Formula & Symmetry & Method & Total (electronic + ionic) dielectric constant & experimental value \\
\hline
BiAsO$_{3}$ & P$\bar{1}$ & r2SCAN+D4 & 16.7 & - \\
Bi$_{2}$O$_{3}$ (bismuth oxide) & Pnma & r2SCANh & 90.1 & Bi2O3 (P21/c): static permittivity = 18.2 (298 K, at 2 MHz) \\
Ca$_{4}$HfTi$_{3}$Si$_{4}$O$_{20}$ & P$\bar{1}$ & PBE0 & 28.1 & - \\
PbTiO$_{3}$ (lead titanate) & R3m & r2SCANh & 192.3 & PbTiO3 (tetragonal perovskite, P4mm): static permittivity = 200 (298 K) \\
ScNb$_{3}$O$_{6}$ & P$\bar{6}$2m & r2SCANh & 14.0 & - \\
CaAl$_{2}$O$_{4}$ (monocalcium aluminate) & P2$_{1}$/m & r²SCAN & 9.3 & - \\
NdPaO4 & R-3m & r2SCANh & 20.4 & - \\
HgBe$_{3}$Te$_{4}$ & C2 & HSEsol & 10.1 & - \\
MgHgS$_{2}$ & R$\bar{3}$m & HSEsol & 7.8 & - \\
Sc$_{2}$Si$_{4}$O$_{11}$ & C2/c & r²SCAN & 8.7 & - \\
NaBiSe$_{2}$ & R$\bar{3}$m & r²SCAN & 46.7 & - \\
GdWN$_{3}$ & Pna2$_{1}$ & r2SCAN, with HSE06's ε∞ & 56.0 & - \\
Hg5Zn7S12 & I-4 & r2SCANh & 12.2 & - \\
ZrTiNb2O6N2 & P-1 & r²SCAN & 31.4 & - \\
Na$_{2}$W$_{2}$O$_{7}$ (sodium ditungstate) & Cmce & r²SCAN & 8.6 & static permittivity = 8.1 (ceramic, microwave frequency) \\
Na$_{3}$Li$_{2}$Cu$_{3}$Ti$_{4}$O$_{12}$ & Cmcm & r2SCAN+U & 20.8 & - \\
CdGaAlSiAs$_{4}$ & P$\bar{4}$2$_{1}$m & r2SCANh & 12.0 & - \\
SnTa$_{2}$O$_{6}$ & C2/c & r²SCAN & 59.5 & - \\
BaAcScZrO$_{6}$ & P1 & r²SCAN & 33.6 & - \\
InSi$_{2}$P & Pmm2 & r2SCAN+rVV10 & 12.6 & - \\
β-GaAlO$_{3}$ & - & HSE06 & 9.5 & - \\
scheelite zirconium germanate & - & r²SCAN & 17.1 & - \\
BaSr$_{3}$Mn$_{4}$O$_{12}$ & R$\bar{3}$m & r2SCAN+U, with HSE06's ε∞ & 200.9 & - \\
GaVO$_{4}$ (gallium vanadate) & R3c & r²SCAN & 7.6 & - \\
LuZn$_{3}$Hf$_{3}$F$_{21}$ & Cmc2$_{1}$ & PBE0 & 6.5 & - \\
CaGe$_{3}$Se$_{4}$ & R3 & B3LYP & 16.6 & - \\
Sr$_{3}$P$_{2}$ (strontium phosphide) & I$\bar{4}$2d & r2SCAN+rVV10 & 17.7 & - \\
In$_{4}$Sn$_{2}$RuSi$_{2}$O$_{9}$ & I4/mmm & r2SCANh & 22.4 & - \\
La$_{2}$Ga$_{3}$AlN$_{6}$ & P1 & r²SCAN & 19.1 & - \\
GeO$_{2}$ (germanium dioxide) & Pn$\bar{3}$m & B3LYP & 26.6 & GeO2 (P42/mnm): static permittivity = 14.5 (single crystal, in the basal plane, infrared reflectance) \\
Mn$_{5}$Ti$_{3}$GeO$_{18}$ & Cm & PBEsol+U & 25.9 & - \\
LiSrCuSiS4 & Pc & r²SCAN & 10.2 & - \\